First-principles data

| Compound | Space group | Method | Computed energy gap [eV] | experiment |
|---|---|---|---|---|
| CaCoCrWSe₆ | P1̄ | r2SCAN meta-GGA | 0.42 | - |
| GaSiSbSe | R3m | r2SCAN+rVV10 | 0.81 | - |
| Ti₃Nb₅S₁₂ | P321 | r2SCAN meta-GGA | 0.00 | - |
| CoSi2Bi | P21/c | r2SCAN+rVV10 | 0.00 | - |
| Mo₅Si₂ | Pm | r2SCAN meta-GGA | 0.00 | - |
| Cu₂RuS₃ | Pca2₁ | r2SCAN+rVV10 | 0.84 | - |
| LiAlB₄C₄ | Cmce | HSE06 hybrid DFT | 1.83 | - |
| ZrNH | F4̄3m | r2SCAN meta-GGA | 2.11 | - |
| Hf2N2S | P-3m1 | r2SCANh | 1.78 | - |
| CaCu₂O₃ | C2/c | r2SCANh | 2.29 | - |
| Bi₄O₇ | P1̄ | G0W0 with spin-orbit coupling | 2.33 | band gap 1.89 eV (optical gap quoted from earlier work) |
| Ba₂Sr₅Ta₄V₂O₂₁ | R32 | r2SCAN meta-GGA | 0.00 | - |
| NiAlO₂(OH)₂ | Pmc2₁ | r2SCAN+U | 0.59 | - |
| Ca₂TiReO₆ | P1̄ | r2SCAN meta-GGA | 0.73 | - |
| Mg₂Pd₂InSb₃ | P6₃mc | r2SCAN+rVV10 | 0.00 | - |
| Mg2Fe2Se5 | Pbcm | r2SCAN+rVV10 | 0.00 | - |